Simulation summary

Task: estimate the r2SCAN result for tetragonal TiGaAl2 (I4/mmm, No. 139) (lattice parameters set to ZrGaAl2 values).
Answer: electronic DOS in a window of about ±0.2 eV centered on the Fermi energy 0.392 states/eV per atom, average vF 5.495 10⁵ m/s, Drude ħω_p (rms average over x, y and z) 4.391 eV, bare in-plane plasma frequency ωp,ab 4.576 eV, Drude plasma energy ħω_p along the c axis 3.997 eV and direction-averaged ρλ 15.28 10⁻¹⁶ Ω m²

Task: estimate the PET-OMat-S (machine-learned potential) result for tetragonal TiMoCo6 (P4/mmm, No. 123).
Answer: bulk modulus B0 204 GPa

Task: estimate the r2SCAN result for K2TlTaSe4 (I-42m).
Answer: lowest zone-center optical phonon frequency (negative if imaginary) 37.71 cm⁻¹, average high-frequency dielectric constant 4.901, long-wavelength refractive index n∞ averaged over polarisation directions 2.214 and optical birefringence (extraordinary minus ordinary) 0.350

Q: What does r2SCAN give for Mg3Hf5ZrIn3 (P-1)?
A: The volume is 21.3 A^3/atom.

Task: estimate the HSE06 result for trigonal Ti3VC2Ga2 (P3m1, No. 156).
Answer: volume 13.0 A^3/atom

Q: What does r2SCAN give for orthorhombic GeTe2 (Fdd2, No. 43)?
A: The volume is 38.2 A^3/atom.

Q: What does PBEsol give for cubic Ba2RhNbO6 (Fm-3m, No. 225)?
A: The enthalpy of formation is -2.51 eV/atom.

Task: estimate the r2SCAN+D4 result for monoclinic KAgO2 (C2/c, No. 15) (+1.5% (001) biaxial strain).
Answer: static dielectric constant 6.2

Task: estimate the MACE-MPA-0 (machine-learned potential) result for orthorhombic LaHgS2 (Pmma, No. 51) (remark: without LO-TO splitting).
Answer: highest Γ-point phonon frequency 294 cm⁻¹

As measured, Zn5In2S8 (P3m1) has a band gap of 2.88 eV (powder, diffuse reflectance).
Task: estimate the PBEsol+D3(BJ) result for tetragonal Zn5In2S8 (I-4m2, No. 119).
Answer: theoretical Eg (direct) 1.433 eV

Task: estimate the LDA result for cubic LaRhTe (F-43m, No. 216).
Answer: theoretical Eg (direct) 1.002 eV

Q: What does PBEsol+D3(BJ) give for Hg2STe (P-4m2) (+2% biaxial strain in the (001) plane)?
A: The volume is 29.1 A^3/atom.

Task: estimate the PBEsol result for cubic BaSrIn (F-43m, No. 216).
Answer: lowest zone-center optical phonon frequency (negative if imaginary) 89.11 cm⁻¹, λe-ph 0.329 and electron mean free path at 300 K 4.153 nm

Q: What does HSE06 give for trigonal B4P2AsSb (P3m1, No. 156)?
A: The theoretical bandgap is 0.78 eV.

Task: estimate the PBEsol result for TiV2Mo (F-43m).
Answer: volume 14.2 A^3/atom

Q: What does HLE17 give for FrCsAt2 (P4/mmm) (+1.6% biaxial strain in the (001) plane)?
A: The theoretical Eg (direct) is 3.874 eV.

Q: What does LDA give for tetragonal TiGe (P4/mmm, No. 123)?
A: The lowest zone-center optical phonon frequency (negative if imaginary) is 154.8 cm⁻¹.

Q: What does HSE06 give for RbFeS2 (C2/c)?
A: The enthalpy of formation is -1.06 eV/atom.

Q: What does rSCAN give for RbNa2H3 (Immm) (-0.75% uniaxial strain along [001])?
A: The energy relative to the unstrained structure is 0.167 meV per atom and the uniaxial tensile stress (negative in compression) is -0.246 GPa.

Task: estimate the PET-OMat-S (machine-learned potential) result for trigonal Ni2Cd3 (P-3m1, No. 164).
Answer: bulk modulus B0 85 GPa

Q: What does PBE0-1/3 give for hexagonal SiGe (P6_3mc, No. 186)?
A: The volume is 21.2 A^3/atom.

Q: What does r2SCAN give for trigonal CaMg5P4 (P-3m1, No. 164)?
A: The average electron effective mass is 0.46 mₑ.

Task: estimate the PET-OMAD-S (machine-learned potential) result for hexagonal V4SiC2P (P-6m2, No. 187).
Answer: volume 10.9 A^3/atom

Task: estimate the HISS result for Y2Mn2CoCuGe4 (C222) (remark: doubtful).
Answer: spin polarisation of the electronic states near the Fermi level -25.13 %

Task: estimate the PBEsol result for monoclinic Ag2Cu4AsPS8 (Pm, No. 6).
Answer: average electron effective mass 0.14 mₑ

Q: What does rVV10 give for cubic LiScNiGe (F-43m, No. 216) (lattice parameters set to LiScNiSi values)?
A: The theoretical bandgap is 0.67 eV.

Q: What does r2SCAN give for orthorhombic K2PtS2 (Cmc2_1, No. 36) (at 4 GPa)?
A: The static dielectric constant is 7.3.

Q: What does mBEEF give for cubic FeIr7 (Fm-3m, No. 225) (remark: not the ground state)?
A: The enthalpy of formation is -0.06 eV/atom.

Task: estimate the PET-OMAD-S (machine-learned potential) result for orthorhombic Si3CSn2 (Imm2, No. 44) (remark: without LO-TO splitting).
Answer: highest Γ-point phonon frequency 536 cm⁻¹

Experimentally, ZnMnF6 (R-3) has c = 13.29 Å (LiSbF6 type).
Q: What does r2SCAN give for rhombohedral ZnMnF6 (R-3, No. 148)?
A: The density is 4.164 g/cm^3, the nearest-neighbor distance averaged over all atoms is 1.836 angstrom, the lattice constant a is 4.938 angstrom, the lattice parameter c is 13.27 angstrom and the average nearest-neighbor distance at the 6-coordinate Mn site is 1.810 angstrom.

Q: What does HSE06 give for Ca3Nb2O8 (C2/m)?
A: The theoretical bandgap is 5.67 eV.

Task: estimate the r2SCAN result for orthorhombic GaAl3P2As2 (Pmm2, No. 25) (at 4.5 GPa).
Answer: lattice constant a 3.878 angstrom, cell parameter along the b axis 3.878 angstrom, lattice parameter c 10.94 angstrom, density 3.659 g/cm^3, nearest-neighbor distance averaged over all atoms 2.365 angstrom and shortest Al nearest-neighbour distance 2.341 angstrom